formula; symmetry; system; expt.; theory; result
BeO; P63/m; at 4.5 GPa; BeO (wurtzite, P63mc) at ambient pressure: band gap 10.6 eV; HSE06; calculated minimum direct band gap 8.475 eV
BaZnGa2Al; I-4m2; -; -; PET-MAD-S 1.6 (machine-learned potential); bulk modulus K 51 GPa